First-principles data

ZrPtGe2 (space group Pmn21, orthorhombic), +3% shear strain between [010] and [100] by DFT (PBE) -> average nearest-neighbor distance ⟨dNN⟩ 2.586 Å, minimum first-shell distance around Ge 2.532 Å, longest Ge bond length in the first coordination shell 3.270 Å
Ge5Si (space group P-62m) by DFT-LDA (remark: without LO-TO splitting) -> ω_max(Γ) 457 1/cm
TiYAl2O6 (space group P4/mmm, tetragonal) by MACE-MPA-0 (machine-learned potential) -> lowest zone-center optical phonon frequency (negative if imaginary) -283.9 1/cm
ilmenite-type NaNbO3 (space group R-3, rhombohedral) by DFT (PBE) -> calculated VBM–CBM gap 4.08 eV; vs measured: NaNbO3 (Pbcm): band gap = 3.4 eV (photoconductivity)
CO2 (space group Fd-3m, cubic) by HSEsol -> calculated minimum direct band gap 5.781 eV
In6P5As (space group P3m1, trigonal) by GFN1-xTB (tight binding) -> second-order elastic constant C44 19.49 GPa
Li2InBiS4 (space group C2/m) by DFT (PBEsol) -> calculated minimum direct band gap 1.977 eV
Mn2Ni4InGa (space group R-3m), -1.2% uniaxial strain along [1-100] by PET-OMat-S (machine-learned potential) -> elastic strain energy 0.081 meV atom⁻¹, applied uniaxial stress (σ > 0 for tension) -0.342 GPa
ordered Ge0.75Si0.25 (space group P3m1, trigonal) by PET-OMAD-S (machine-learned potential) -> cell volume per atom 22.0 Å³/atom
CrPtSe4 (space group P2/m, monoclinic) by DFT-LDA -> net spin moment 0.42 Bohr magnetons per atom
Mn3Fe2O6 (space group P1) by PBE+U -> cell parameter a 5.234 Å, lattice constant b 6.028 Å, unit-cell edge length c 8.221 Å
SrPbRu2O6 (space group Pmma, orthorhombic), Pmma order with 33% unlike pairs by DFT (PBE) -> calculated VBM–CBM gap 0.00 eV
alpha-PbO2-type TiO2 by GFN1-xTB (tight binding) -> cell volume per atom 9.2 Å³/atom; vs measured: TiO2 (P42/mnm): volume = 10.39 Å³/atom (300 K, diffraction)
RbAlO2 (space group Fd-3m) by HSE06@PBE -> calculated minimum direct band gap 4.982 eV
ZnSnO2 (space group Pmm2, orthorhombic) by PBEsol+D3(BJ) -> calculated minimum direct band gap 1.262 eV
ordered Ga0.5Al0.5As (space group P1, triclinic), Cm order by r2SCAN meta-GGA -> calculated VBM–CBM gap 1.67 eV
La2YAlO6 (space group R-3, rhombohedral) by DFT-LDA (remark: without LO-TO splitting) -> ω_max(Γ) 701 1/cm
PbGe7 (space group Pmm2) by DFT (PBE) -> ΔHf 0.09 eV atom⁻¹
Na2VO3F (space group Pnma) by r2SCAN meta-GGA -> net spin moment 0.00 Bohr magnetons per atom
ordered Zr0.25Ti0.75Si2 (space group C222, orthorhombic), -1% uniaxial strain along [100] by PET-OMat-S (machine-learned potential) -> cell volume per atom 14.7 Å³/atom
Eu2Fe15Ga2C3 (space group R-3m, rhombohedral) by PBE+U -> cell volume per atom 12.7 Å³/atom
1T-PtSe2 (space group P-3m1) by DFT-LDA -> N(EF) 0.271 states/eV per atom
ordered In0.75Ga0.25Te (space group I422, tetragonal), +0.75% biaxial strain in the (001) plane by PET-MAD-S 1.6 (machine-learned potential) -> cell volume per atom 32.5 Å³/atom
TiSiO4 (space group Cmmm, orthorhombic), on the lattice of GeSiO4 by DFT (PBEsol) (remark: doubtful) -> one-third of the trace of the high-frequency dielectric tensor 5.606, mean long-wavelength refractive index 2.368